RuCu3Al8 in C222, +3.6% biaxial strain in the (010) plane by GGA-PBEsol => DOS within ~0.4 eV of EF 0.406 states/eV per atom, direction-averaged in-plane stress σip (positive for tension) 4.811 GPa
21H-SiC in P3m1, +3% biaxial strain in the (0001) plane by GGA-PBEsol => volume 10.9 A^3/atom; vs measured: unstrained SiC (R3m): volume 10.33 Å³/atom (diffraction)
CsIBr6 in P-1, started as P1 by DFT-LDA (remark: doubtful: it includes the strain energy of another functional's geometry) => total-energy difference E − E_P-1 0.36 meV/atom
CaBi2O6 in P-31m, (10-10) plane strained biaxially by -1% by TM => conduction-band effective mass 0.34 m0
NiAu6In2 in C2/m by r²SCAN => DOS within ~0.2 eV of EF 0.344 states/eV per atom
ordered InAs0.5Sb0.5 in R3m by GGA-PBEsol => volume 31.4 A^3/atom
Zn3SSeTe in Imm2 by r²SCAN => volume 23.4 A^3/atom
ScSiS3 in P-31m by rVV10 => elastic stiffness c33 37.88 GPa, elastic stiffness c44 6.70 GPa, ν_VRH 0.267
CsHgScCl6 in P312 by GGA-PBEsol => bulk modulus K 16 GPa
Cu4Zn2SiGeS8 in C2, uniaxial strain ∥ [010]: +3%, transverse dimensions constant by HSE => mean nearest-neighbour (NN) spacing 2.255 angstrom, minimum first-shell distance around S 2.158 angstrom, longest S–neighbour distance in the first coordination sphere 2.396 angstrom
Ag3Zn2F7 in I4/mmm, pressurized to 16 GPa by GGA-PBEsol => calculated direct gap Eg,dir 1.282 eV
In4Ga2P5As in P3m1, uniaxial strain ε = +4.5% along [1-100] by evGW0@r2SCAN => calculated direct gap Eg,dir 0.687 eV